LiGeTaO5 (C2/c) by MACE-MPA-0 (machine-learned potential) => volume 13.0 Å³/atom; vs lab value: volume = 12.53 Å³/atom (293 K, diffraction)